DFT results

When Ga2Al2PBi3 (space group Amm2) is calculated with PBEsol, the density of states within about 0.2 eV of the Fermi level is 0.115 states/eV per atom, the shear modulus (Hill average) is 22.33 GPa, the Young's modulus (Hill average) is 57.97 GPa, the Poisson's ratio (Hill average) is 0.298, the longitudinal speed of sound in a polycrystal is 3.545 km/s and the transverse speed of sound in a polycrystal is 1.902 km/s. We ran HSE06 on Al4P3As (space group Pmm2) and found that its volume is 21.0 Å³/atom. We ran SevenNet-l3i5 (machine-learned potential) on Zr4WCr (space group P4/mmm, #123) (with the lattice vectors of Ta4WCr) (remark: without LO-TO splitting) and found that its highest zone-center phonon is 263 cm-1. We ran PBEsol on rock-salt SnS (space group Fm-3m) and found that its volume is 23.7 Å³/atom. In the lab, it shows a volume of 24.39 Å³/atom (diffraction). When SrPdGa3 (space group I4mm, #107) is calculated with HSE06, the formation energy is -0.65 eV/atom. We ran PBEsol on Rb6Cl2IBr3 (space group C2) and found that its mean electronic relative permittivity is 2.582 and its long-wavelength refractive index (mean over directions) is 1.607. We ran r2SCAN on SrCuNiZn2 (space group Cmcm) and found that its density is 6.277 g/cm³, its mean distance to the nearest neighbour is 2.593 Å, its lattice constant a is 6.000 Å, its lattice constant b is 10.14 Å, its lattice constant c is 5.926 Å and its mean distance from the Cu site to its 5 nearest neighbours is 2.512 Å. We ran PBEsol on alpha-AgGaO2 (space group R-3m) (-1.5% uniaxial strain along [1-100]) and found that its calculated band gap is 0.62 eV. In the lab, unstrained AgGaO2 (R-3m) shows an optical gap of 2.38 eV (optical onset). We ran HSE06 on BaSi (space group Cmcm, #63) (remark: without LO-TO splitting) and found that its highest zone-center phonon is 338 cm-1. We ran PBEsol on In2O3 (space group C2/m, #12) (remark: doubtful) and found that its mean electronic relative permittivity is 5.259 and its long-wavelength refractive index (mean over directions) is 2.293. In experiments on In2O3 (Ia-3), the electronic permittivity is 3.95 and the refractive index is 1.95 (at 1250 nm). We ran vdW-DF2 on ordered GeS0.4Se0.6 (space group I4/mmm, #139) and found that its calculated smallest direct gap is 0.531 eV. We ran PET-MAD-S 1.6 (machine-learned potential) on HfMo2N2 (space group Immm) and found that its lowest optical phonon at the zone centre (negative if imaginary) is 129.9 cm⁻¹. When Pd2AuAl3 (space group P4/mmm, #123) is calculated with r2SCAN, the resistivity times mean free path, ρλ (along c) is 10.62 10⁻¹⁶ Ω m². We ran PBEsol on scheelite LuNbO4 (+1% biaxial strain parallel to (001), zero out-of-plane strain) and found that its energy relative to the unstrained cell is 2.922 meV/atom and its mean in-plane stress, positive in tension is 3.886 GPa. When Ti3Ir2Pt (space group P4/mmm) (-2.4% biaxial strain in the (001) plane) is calculated with r2SCAN, the volume is 14.6 Å³/atom. When Fe2Pd2Al (space group R-3m, #166) (with the lattice vectors of Fe2Co2Al) is calculated with PBEsol+SOC, the density of states within about 0.2 eV of the Fermi level is 0.823 states/eV per atom, the largest spin moment on one atom is 2.321 μB and the largest orbital moment on one atom, in size is 0.034 μB. When Zr3S2Se4 (space group R3, #146) (uniaxially strained by +2% along [0001]) is calculated with PET-OMat-S+D3(BJ) (machine-learned potential), the lowest optical phonon at the zone centre (negative if imaginary) is 69.23 cm⁻¹. When Li2Mg2SbAs (space group P4mm, #99) is calculated with PBEsol, the volume is 21.8 Å³/atom. We ran HSE06+D3 on OF2 (space group I41/amd, #141) (under 0.5 GPa) (remark: without LO-TO splitting) and found that its highest zone-center phonon is 1062 cm-1. When GaY4N5 (space group Imm2) is calculated with r2SCAN (remark: without LO-TO splitting), the highest zone-center phonon is 602 cm-1. We ran HSE06 on In4Al2PSb5 (space group P3m1, #156) and found that its formation energy is -0.20 eV/atom. When Ni3In (space group Pm-3m) (-2.4% uniaxial strain along [001]) is calculated with WC, the density of states within about 0.2 eV of the Fermi level is 1.034 states/eV per atom, the mean Fermi velocity is 2.306 10⁵ m/s, the spin polarisation near the Fermi level is -46.11 % and the largest spin moment on one atom is 0.266 μB. When yavapaiite-type BaGeP2O8 is calculated with PBEsol (remark: without LO-TO splitting), the highest zone-center phonon is 1154 cm-1. We ran r2SCAN on BaZn2Al3 (space group P6/mmm, #191) and found that its volume is 20.8 Å³/atom.